Simulation summary

crystal  symmetry  system  functional  remark  result  expt.
TiNbAl₆  C2/m  neutral Al-site vacancy (next to 8 Al, 1 Nb and 3 Ti), simulation box of 24 atoms  r2SCAN  -  density of states within about 0.4 eV of the Fermi level 0.448 states/eV per atom  -
Ti2S3Se  P3m1  -  LDA  -  density of states within about 0.4 eV of the Fermi level 0.255 states/eV per atom  -
InAlP2  P-4m2  (100) surface, 14.0 Å film  PET-OMat-S+D3(BJ) (machine-learned potential)  -  surface energy 0.95 J/m²  -
Ag₃AuHg₄Te₄I₄  Pm  -  PBEsol  -  mean distance from Ag to its 5 nearest neighbours 2.848 Å; mean distance from Au to its 5 nearest neighbours 2.905 Å  -
2H-zinc sulfide (101̄0)  -  film thickness 13.1 Å  PBE+D3  doubtful: it includes the strain energy of another functional's geometry  surface energy 0.64 J/m²  -
Ge₄SOSeTe  Pm  -  LDA  doubtful  hole mass (harmonic mean over directions) 0.452 m_e  -
In₂AlP₂Sb (010)  Imm2  film thickness 10.6 Å  r2SCAN  -  ionization potential 4.83 eV  -
ordered Hg₀.₅Zn₀.₅S₀.₅Se₀.₅ (112̄0)  P3m1  film thickness 8.1 Å  optB88-vdW  doubtful: it includes the strain energy of another functional's geometry  surface energy 0.36 J/m²  -
alpha-GeTe  R3m  (11-20) surface, 6.3 Å film  LDA  doubtful: it includes the strain energy of another functional's geometry  surface energy 0.54 J/m²  -
MgH2O2  -  Cd substituting for Mg in a sheet, 1 in 7  PBEsol  -  substitution energy 3.83 eV  -
ordered In₀.₅Ga₀.₂₅Al₀.₂₅As  R3m  neutral antisite Al on the As sublattice (next to 1 Ga and 3 In), simulation box of 32 atoms  optB88-vdW  doubtful  net spin moment of the cell 0.154 μB; largest spin moment on one atom 0.030 μB  -
zinc germanium nitride (010)  P2₁/c  film thickness 6.4 Å  LDA  -  electron affinity 4.52 eV  -
rutile TiO2  P42/mnm  (100) surface, 7.0 Å film  PBE  -  ionization potential 7.76 eV  TiO2 (P42/mnm): ionisation energy 8 eV ((110) face)
WRuO₄  P4̄2₁m  neutral O-site vacancy (next to 2 Ru and 1 W), simulation box of 24 atoms  r2SCAN  doubtful: the cell isn't fully relaxed  density of states within about 0.4 eV of the Fermi level 0.207 states/eV per atom  -
GeC₃Si₄O₁₆  C2  -  PBE  -  formation energy -1.87 eV per atom  -
α-SnSe  Pnma  sheet, 3 layers  optB88-vdW  -  computed smallest direct gap 0.964 eV  bulk SnSe (orthorhombic, Pnma): smallest direct gap 1.2 eV (300 K)